Computed values

HSE predicts that the (110) surface of La4Pd2Sn5 in C2/m (8.6 Å film) has a density of states within about 0.2 eV of the Fermi level of 0.444 states/eV per atom.
r²SCAN predicts that Hf₂WGa₃ in R3̄m, No. 166 has a volume of 17.0 Å³/atom.
GGA-PBEsol gives the neutral P vacancy (V_P) in InPO₄ (indium phosphate) in I4₁/amd, No. 141 (36 atoms/cell) a net spin moment of the cell of 1 μB and a largest spin moment on one atom of 0.283 μB.
SevenNet-l3i5 (machine-learned potential) gives cubic BTO a volume of 13.1 Å³/atom. Experimentally, it has a volume of 12.86 Å³/atom (diffraction).
GGA-PBEsol gives the SrBiO₃ (112̄0) surface in R3̄, No. 148 (d_slab = 6.1 Å) an electron affinity of 4.28 eV.
HSEsol predicts that the ZrNi₃Zn₂ (101̄0) surface in P3̄m1, No. 164 (d_slab = 10.8 Å) has a work function of 4.14 eV.
GGA-PBEsol gives FePtPdNi in I-4m2 a net magnetic moment of 1.07 μB/atom.
WC predicts that substitutional Ca on the Mg site (Ca_Mg) in MgNiIn₅ in P4/mmm, No. 123 (site fraction 1/4) has a density of states within about 0.4 eV of the Fermi level of 0.436 states/eV per atom.
GGA-PBEsol predicts that TaSi2C3 in I-4m2 has a lowest optical phonon at the zone centre (negative if imaginary) of 144.9 cm⁻¹.
r²SCAN predicts that substitutional Pb on the Tl site (Pb_Tl) in ScTlGeBr₆ in P312, No. 149 (site fraction 1/6) has a net spin moment of the cell of 1 μB and a largest spin moment on one atom of 0.116 μB.
GGA-PBEsol gives TaNi₄Al₅ in P4/mmm, No. 123 an elastic constant C33 of 219.9 GPa, an elastic constant C44 of 127.0 GPa, a Poisson's ratio (Hill average) of 0.283, a longitudinal speed of sound in a polycrystal of 6.309 km/s, a transverse speed of sound in a polycrystal of 3.472 km/s and an elastic Debye temperature of 494.8 K.
HSE gives the neutral O interstitial (Oᵢ) in ordered ZrTa₀.₂₅Nb₀.₇₅N₂ in Amm2, No. 38 (32-atom host supercell, chemical potentials taken from the elemental phases) (remark: doubtful: it includes the strain energy of another functional's geometry) a formation energy of -0.15 eV.
HSE predicts that the Eu₂RuH₆ (110) surface in Fm3̄m, No. 225 (d_slab = 5.2 Å) has a largest spin moment on one atom of 6.841 μB.
PET-MAD-S 1.6+D3(BJ) (machine-learned potential) gives CsClF in I4/mmm, No. 139 (remark: without LO-TO splitting) a highest zone-center phonon frequency of 430 cm-1.
r²SCAN gives the neutral Ta vacancy (V_Ta) (site 2 of 3) in TaMoC₂ in P6̄, No. 174 (36 atoms/cell) a mean outward shift of the defect site's first shell of neighbours of 0.124 Å and a largest shift of a host atom of 0.143 Å.
r²SCAN+SOC predicts that the TaNb₂W₈ (001) surface in C2/m, No. 12 (d_slab = 13.7 Å) has a surface energy of 3.68 J/m2.
PET-OMat-S (machine-learned potential) gives PbCdSn₂TeSe₃ in Pmmm, No. 47 a formation energy of -0.43 eV/atom.
HSE predicts that the neutral Ga vacancy (V_Ga) (site 2 of 3) in InGa₅P₄As₂ in C222, No. 21 (24 atoms/cell) has a calculated widest gap near the Fermi level of 1.328 eV and a calculated gap between filled and empty levels of 0.000 eV.
HSE gives the Ti₃AgTe₆ (112̄0) surface in R3̄, No. 148 (d_slab = 6.6 Å) a density of states within about 0.2 eV of the Fermi level of 0.458 states/eV per atom.
r²SCAN gives V5Ir in Cmmm a volume of 13.2 Å³/atom.
r²SCAN gives the CuSiAsS (112̄0) surface in R3m, No. 160 (d_slab = 9.4 Å) an ionization energy of 5.26 eV.
r²SCAN gives the ScAu₄ (001) surface in I4/m, No. 87 (d_slab = 8.1 Å) a density of states within about 0.2 eV of the Fermi level of 0.501 states/eV per atom.
GGA-PBEsol predicts that substitutional Cd on the Al site (Cd_Al) (site 4 of 4) in Al₇N₂As₅ in Cm, No. 8 (site fraction 1/14) (remark: doubtful: it relaxed to a cell whose proportions differ from the given one's by over 8%) has a net spin moment of the cell of 0.186 μB and a largest spin moment on one atom of 0.027 μB.
r²SCAN predicts that substitutional In on the Cd site (In_Cd) in CdSnAsSb in R3m, No. 160 (site fraction 1/7) has a density of states within about 0.4 eV of the Fermi level of 0.138 states/eV per atom.